We ran mBEEF on Zr2Si2TeSe (#99) (-1% (110) biaxial strain) (remark: doubtful: it relaxed to a cell whose proportions differ from the given one's by over 8%) and found that its volume per atom is 22 Å³ per atom. When Hf3C2N (#164) is calculated with DFT-HSE06, the average DOS within approximately ±0.2 eV of the Fermi level is 0.127 states/eV per atom. When CH2ClF (#4) (at 2 GPa) is calculated with r2SCAN+D3(BJ), the lowest Γ-point phonon frequency excluding acoustic modes (imaginary reported as negative) is 85.34 cm^-1. Experimentally, ZnSe (F-43m) has a volume of 22.55 Å³/atom (diffraction). When zinc-blende ZnSe (F-43m) is calculated with PET-MAD-S 1.6+D3(BJ) (machine-learned potential), the volume per atom is 22 Å³ per atom.